formula, symmetry, functional, mean atomic volume [Å^3/atom], experiment
T′-La2PdO4, -, r2SCAN+rVV10, 14.7, volume = 14.82 Å³/atom (diffraction)
rhombohedral Co4AlGe3, R3, GGA-PBEsol, 11.8, -
monoclinic Ca3Ni4V(SO4)8, C2/m, r2SCAN+U, 11.9, -
orthorhombic Ba2BeP2, Ibam, HSE, 26.6, -